First-principles data

PBEsol run on BiSbSeTe2, ultrathin sheet finished: E_form = -0.20 eV atom⁻¹
PBE run on ordered Cd0.5Hg0.5O [P4/mmm, No. 123], +3% equibiaxial strain in (001) finished: DOS near EF (about ±0.2 eV) = 0.148 states/eV per atom, strain energy per atom = 6.773 meV per atom, average in-plane stress (σxx + σyy)/2 (tensile > 0) = 2.610 GPa
PBE run on calcium thioaluminate, ultrathin sheet finished: calculated lowest direct band-gap energy E_dir = 1.770 eV
r2SCAN run on double perovskite barium nickel tungstate (remark: doubtful) finished: hole eff. mass (directional harmonic avg.) = 0.728 m0
PBEsol run on cubic PbZrO3 [Pm-3m], started as Pmmm finished: average volume per atom = 14.2 Å^3/atom; vs observed: PbZrO3 (Pbam): volume = 14.27 Å³/atom (100 K, diffraction)
WC run on PbTaTe3 [P63/mmc] finished: DOS near EF (about ±0.2 eV) = 0.565 states/eV per atom
PBE run on neodymium nickel oxide Nd2NiO4 [I4/mmm, No. 139], under 9 GPa (remark: not the ground state; doubtful) finished: DOS near EF (about ±0.2 eV) = 0.515 states/eV per atom, spin polarisation in the vicinity of the Fermi level = 48.83 %
PBE run on barium [Fm-3m, No. 225] (remark: doubtful: it includes the strain energy of another functional's geometry) finished: ΔE vs. BCC = 17.02 meV per atom
r2SCAN run on B2 LaMg [Pm-3m] finished: DOS near EF (about ±0.2 eV) = 1.035 states/eV per atom, mean Fermi speed = 3.513 10⁵ m/s
PBE+D3 run on lithium silver hydride LiAgH2 [R-3m, No. 166] finished: hole eff. mass (directional harmonic avg.) = 0.170 m0, Voigt–Reuss–Hill shear modulus = 17.21 GPa, modulus of elasticity (Hill average) = 44.49 GPa, C11 = 64.51 GPa, C12 = 19.20 GPa
r2SCAN+D3(BJ)-ATM run on magnesium tin oxide MgSnO2 [Imma, No. 74], ordered variant in Imma finished: average volume per atom = 16.4 Å^3/atom
r2SCAN run on indium gallium antimonide InGa6Sb7 [R3m, No. 160], [11-20] axis strained by +2%, remaining dimensions unchanged finished: strain energy per atom = 3.323 meV per atom, uniaxial stress (tension positive) = 1.826 GPa